Simulation summary

| Crystal | Space group | Case | Method | Result | measured |
|---|---|---|---|---|---|
| Ga3V5O | P63/mcm | - | r2SCAN | net magnetization 0.00 μ_B/atom | - |
| manganochromite (Cr2MnO4) | - | - | r2SCAN | ΔHf -2.35 eV/atom | - |
| Zn11Ni8MgGe4 | Cm | - | r²SCAN+rVV10 | V/N 13.0 Å3/atom | - |
| VZr2CrN4 | Imma | (0 0 1) surface | r2SCAN | surface energy 1.37 J/m^2 | - |
| InGaAl2Sb4 | I-42m | - | r2SCAN | modulus of elasticity in shear 30 GPa; E 76 GPa | - |
| Y2KAsTe2 | P-3m1 | - | r²SCAN+rVV10 | ρ_calc 4.90 g/cc; signed distance to the hull of all other phases (positive above) 32 meV atom⁻¹; cohesion energy 4.64 eV/atom | - |
| PbBi2O4 | C2/m | (001) surface | r²SCAN+rVV10 | VBM depth below vacuum 4.26 eV | - |
| ordered Ba0.5Ca0.5Te | Fd-3m | - | r²SCAN+rVV10 | modulus of elasticity in shear 22 GPa; E 54 GPa | - |
| Ti2CoS4 | P-3m1 | - | r2SCAN | ρ_calc 3.85 g/cc; signed distance to the hull of all other phases (positive above) 62 meV atom⁻¹; cohesion energy 4.98 eV/atom; density of states at the Fermi level 0.39 per eV per atom | - |
| Mg18GeSe13S6 | R-3 | - | r²SCAN+rVV10 | net magnetization 0.00 μ_B/atom | - |
| MgZn3TeS3 | P3m1 | gap: HSE06, wavelength: 589, thickness: 500 | r²SCAN+rVV10 with independent particles and HSE06's gap | polarization anisotropy of the absorption onset 0.42 eV; optical absorption coefficient α at 589 nm 0.31 per μm; maximum theoretical power conversion efficiency (PCE) of a solar absorber layer 500 nm thick 8.5 %; independent-particle electronic dielectric constant 5.56 | - |
| Nb2Cd4O9 | P-3c1 | - | r2SCAN | V/N 13.0 Å3/atom | - |
| AlB2-type MnB2 | - | - | r2SCAN | V/N 7.9 Å3/atom | volume 7.93 Å³/atom (diffraction) |
| Ge2TeSe | R3m | - | r²SCAN+rVV10 | ρ_calc 5.61 g/cc; signed distance to the hull of all other phases (positive above) 16 meV atom⁻¹; cohesion energy 3.47 eV/atom | - |
| Zn4Se3S | R3m | - | HSE06 | calculated smallest direct band-gap energy Eg,dir 2.48 eV | - |
| Al5Pt4Ir8Sc9CsTe2 | Pmmm | - | r2SCAN | ΔHf -1.16 eV/atom | - |